Calculated properties

Formula; Symmetry; Case; Functional; Remark; Calculated bandgap energy [eV]; expt.
potassium lithium aluminum fluoride K2LiAl3F12; R-3m, rhombohedral; -; HSE; -; 8.97; -
SiBS4; P1, triclinic; -; HSE; -; 3.47; -
MgS2O7; P21; -; GW (G₀W₀@r2SCAN); -; 10.10; -
strontium aluminum telluride SrAl4Te7; Pmn21, orthorhombic; -; r2SCAN+rVV10; -; 2.05; -
TaCoNi; Imma; -; GGA-PBE; -; 0.00; -
GeAs2O4F2; C2/c, monoclinic; -; GGA-PBE; -; 4.45; -
NaBF4; I41/a, tetragonal; -; r²SCAN; -; 9.07; -
LaYV2O8; I-4m2; start: r²SCAN; GW (G₀W₀@r2SCAN); -; 5.14; -
yttrium copper antimonide Y3Cu3Sb4; I-43d, cubic; -; HSE; -; 0.63; -
strontium calcium iodide Sr2CaI6; P42/mnm, tetragonal; -; HSE; -; 4.67; -
RaCeO3; R-3c; -; r²SCAN; -; 2.48; -
Na2Al2O(BO3)2; P312; -; HSE; -; 6.12; -
gamma-Ag2WO4; -; -; r2SCAN+U; -; 2.08; band gap = 3.21 eV (powder, diffuse reflectance)
zinc beryllium selenide ZnBe3Se4; P-43m, cubic; -; HSE; -; 3.54; -
neodymium ruthenium boride NdRu2B2; Fddd, orthorhombic; -; GGA-PBE; 4f levels left out; 0.00; -
zinc aluminum titanium nitride ZnAl3TiN5; R3m, rhombohedral; -; DD-RSH-CAM with spin-orbit coupling; -; 2.93; -